Simulation summary

| Crystal | Symmetry | Case | Method | Result | measured |
|---|---|---|---|---|---|
| CuBO<sub>2</sub> | I-42d | - | r2SCAN meta-GGA | net magnetic moment μ 0.00 Bohr magnetons per atom | - |
| Cs<sub>2</sub>SbBr<sub>6</sub> | Fm-3m | - | r²SCAN+rVV10 | shear modulus 9 GPa; Young's modulus E 22 GPa | - |
| Al<sub>3</sub>Be<sub>16</sub>RuCo<sub>3</sub>Si | R3m | - | r²SCAN with the gap of HSE06, with independent particles | k<sub>film</sub>(365 nm) 2.37; index of refraction of the film at 365 nm 4.02 | - |
| Ti2Pt2AlSb | I-42d | gap: HSE06, wavelength: 365, period: 100, width: 30, height: 150 | Meep, on PBEsol with the gap of HSE06 | WGP extinction ratio at 365 nm 36.3 dB; transmission of the wire grid at 365 nm 65 % | - |
| NbTiCsO<sub>5</sub> | Pnma | - | r²SCAN+D3 | Debye sound velocity 3.13 km/s; max. P-wave velocity V<sub>P</sub> over all directions 6.59 km/s; minimum acoustic velocity v<sub>min</sub> over all propagation directions 2.37 km/s; acoustic impedance Z (polycrystal) 25.2 MRayl; minimum lattice thermal conductivity at 300 K (Cahill model) 0.89 W m⁻¹ K⁻¹ | - |
| PtFe<sub>3</sub> | P4/mmm | - | r2SCAN meta-GGA | maximum on-site magnetic moment 3.13 μ_B; J<sub>s</sub> 2.07 T; spin polarization ratio at the Fermi energy (absolute value) 55 %; energy change from FM to the most stable non-FM ordering 142 meV per magnetic atom | PtFe3 (Cu3Au (L1_2) type, ordered, Pm-3m): saturation moment per atom = 2.2 μB (extrapolated to 0 K, magnetization); PtFe3 (ordered fcc, Pm-3m): ordered moment = 2.7 μB (for Fe) |
| CoYC | P4<sub>2</sub>/mmc | - | r2SCAN meta-GGA | mean linear thermal expansion coefficient at 300 K within the full quasi-harmonic approximation (r2SCAN) 5.6 10⁻⁶/K; percentage of the positive CTE contribution offset by negative-Grüneisen modes at 300 K (r2SCAN) 12 % | - |
| YZrRh | Pnma | (112) surface | DFT (PBEsol) | specific surface energy 1.53 J/m² | - |
| AlRuCoTi | F-43m | - | DFT (PBEsol) | net magnetic moment μ 0.00 Bohr magnetons per atom | - |
| orthorhombic GeS(100) slab | - | - | r²SCAN+D4 | ionization potential (IP) 5.05 eV | GeS (orthorhombic (GeS-type, Pnma)): ionisation energy = 5.7 eV (photoemission) |
| Sn<sub>2</sub>La<sub>2</sub>O<sub>7</sub> pyrochlore(110) slab | - | - | r2SCAN meta-GGA | ionization potential (IP) 5.73 eV | - |
| CsRbPbSi | I41/a | temperature: 300 | Boltzmann equation in r²SCAN | Tr(κ<sub>L</sub>)/3 (r2SCAN, T = 300 K) 0.24 W m⁻¹ K⁻¹; minimum over directions of the lattice thermal conductivity κ<sub>l</sub> at 300 K from r2SCAN Boltzmann transport 0.23 W m⁻¹ K⁻¹; ratio of largest to smallest principal lattice thermal conductivity at 300 K from the phonon Boltzmann equation at the r²SCAN level 1.12; average frequency-normalised phonon linewidth at 300 K (Boltzmann transport, r2SCAN) 5.77 %; fraction of the phonon thermal conductivity carried by interband tunneling at 300 K (r2SCAN BTE) 37.78 % | - |
| β1-ZnNi | P4/mmm | - | r2SCAN meta-GGA | density 8.91 g/cm³; atomisation energy per atom 3.32 eV per atom; DOS at the Fermi level 0.272 per eV per atom | - |
| Ti<sub>4</sub>Si<sub>2</sub>N<sub>7</sub> | P-3m1 | - | r2SCAN meta-GGA | formation energy per atom -1.61 eV per atom | - |
| Ti<sub>4</sub>Be<sub>2</sub>MgN<sub>6</sub> | P3m1 | - | r2SCAN meta-GGA | net magnetic moment μ 0.00 Bohr magnetons per atom | - |
| IrPSe | P2<sub>1</sub>3 | - | r²SCAN+rVV10 | compression modulus 193 GPa | - |
| InCdHgCuTe<sub>4</sub> | I-4 | temperature: 600, bands: hse06, carriers: holes, doping: 19 | AMSET without the carriers' screening of phonons (r²SCAN's bands fitted to HSE06's, with spin-orbit coupling) | Seebeck coefficient calculated with AMSET at 600 K and a hole concentration of 10¹⁹ cm⁻³ 356 μV K⁻¹; p-type PF_max (AMSET, 600 K) 16.1 μW/(cm K²); AMSET best-axis power factor S²σ at optimal hole doping at 600 K 16.3 μW/(cm K²); p-type power factor anisotropy at 600 K (AMSET, best-axis peak over worst-axis value at the same doping) 1.0; peak p-type ZT at 600 K with an assumed lattice thermal conductivity 0.61 | - |
| ordered Hf<sub>0.5</sub>Zr<sub>0.5</sub>Cl<sub>4</sub> | P2 | - | r²SCAN+rVV10 | shear modulus 8 GPa; Young's modulus E 20 GPa | - |
| SnFe<sub>2</sub>S<sub>4</sub>(201) slab | P-42m | - | r2SCAN meta-GGA | specific surface energy 0.45 J/m² | - |
| Ni<sub>5</sub>CaO<sub>10</sub> | C2/m | - | r2SCAN meta-GGA | maximum on-site magnetic moment 1.56 μ_B; J<sub>s</sub> 0.00 T; energy change from FM to the most stable non-FM ordering -5 meV per magnetic atom | - |
| MnLiF<sub>3</sub> | R-3 | - | r²SCAN+U | atomic volume 11.1 Å^3/atom | - |
| CdSiSe<sub>2</sub>S | C222<sub>1</sub> | - | r2SCAN meta-GGA | formation energy per atom -0.67 eV per atom | - |
| LiAlP2S6 | P-31c | - | HSE06+D3 | atomic volume 18.6 Å^3/atom | - |
| Cu | Fm-3m | (331) surface | r2SCAN meta-GGA | specific surface energy 1.80 J/m² | Cu (Fm-3m): mean surface energy = 1.78 J/m² |
| V<sub>2</sub>Ta<sub>6</sub>LaSr<sub>7</sub>O<sub>24</sub> | R3 | - | r²SCAN, from the optical spectrum | plasma frequency ω<sub>p</sub> of the free electrons 1.98 eV | - |
| Si<sub>3</sub>O<sub>6</sub>At | C2/m | - | r²SCAN+rVV10 | net magnetic moment μ 0.00 Bohr magnetons per atom | - |
| BiTlK<sub>2</sub> | Fm-3m | - | r²SCAN+rVV10 | density 5.76 g/cm³; energy above the convex hull of competing phases 80 meV per atom; atomisation energy per atom 2.01 eV per atom | - |
| Sc3C4 | P4/mmm | - | r2SCAN meta-GGA | net magnetic moment μ 0.00 Bohr magnetons per atom | - |
| Os<sub>5</sub>Sc<sub>15</sub>C<sub>19</sub> | P2/m | - | r²SCAN+rVV10 | net magnetic moment μ 0.00 Bohr magnetons per atom | - |
| MoNb<sub>6</sub>TiC<sub>8</sub> | Fm-3m | spin-orbit: if heavy | isotropic Eliashberg theory in r²SCAN | T<sub>c</sub> (isotropic Migdal–Eliashberg) 11.4 K | - |
| ordered Ge<sub>0.5</sub>Si<sub>0.5</sub>(10-14) slab | R-3m | - | r2SCAN meta-GGA | ionization potential (IP) 4.97 eV | - |
| IrNb<sub>6</sub>Si(211) slab | Pm-3 | - | r2SCAN meta-GGA | specific surface energy 2.42 J/m² | - |